(11-20)-oriented InGa4Bi surface in No. 191, 11.8 Å film
functional: HSE06
computed band gap: 0.00 eV

tricopper silicide (Cu3Si) in No. 221, (111)-oriented surface, 6.2 Å film
functional: r²SCAN
computed band gap: 0.00 eV

(010)-oriented ordered Hf0.5Ti0.5NbO4 surface in No. 44, 10.1 Å film
functional: HSE06
computed band gap: 0.00 eV

Si4PN3 in C2/m
functional: MS-B86bl
computed band gap: 0.22 eV

titanium monosilicide (TiSi) in No. 65, (010)-oriented surface, 10.3 Å film
functional: r²SCAN
computed band gap: 0.00 eV
experimental value: bulk TiSi (Pnma): band gap 0 eV (metallic, no gap)

(100)-oriented Ru2NiCuAl4 surface in No. 107, 8.0 Å film
functional: r²SCAN
computed band gap: 0.00 eV

zinc-blende BP in F-43m, (110) surface, 4.8 Å film
functional: PBEsol
computed band gap: 0.00 eV
experimental value: bulk BP (zinc blende, F-43m): band gap 2.0 eV

PtB in I4/mmm, (100) surface, 5.7 Å film
functional: HISS+SOC
computed band gap: 0.00 eV

Nb2MoCo in No. 123
functional: PBEsol+DMFT
computed band gap: 0.00 eV

CaAgGa4 in C2/m
functional: HSE06
computed band gap: 0.00 eV

WIr, (110)-oriented slab, about 8 Å thick ({100} on the underlying cubic axes), with Ni for the outermost Ir
functional: HSE06
computed band gap: 0.00 eV

BaZrO3 in R-3c, (11-20) surface, 5.9 Å film
functional: HSE06
computed band gap: 4.71 eV
experimental value: bulk BaZrO3 (Pm-3m): band gap 4.93 eV (powder, diffuse reflectance)

MgPt2Al in No. 139
functional: HSE03+SOC
computed band gap: 0.00 eV

(100)-oriented YHf2Zr3N6 surface in No. 12, 6.9 Å film
functional: HISS
computed band gap: 0.00 eV

(11-20)-oriented ordered Mg0.5Hg0.5I surface in No. 166, 8.2 Å film
functional: PBEsol
remark: doubtful: the cells may differ in a second way, such as a distortion that only some of them made, so their differences needn't come from the stated change
computed band gap: 1.88 eV

(010)-oriented PtNi3 surface in No. 12, 5.2 Å film
functional: HSE06
computed band gap: 0.00 eV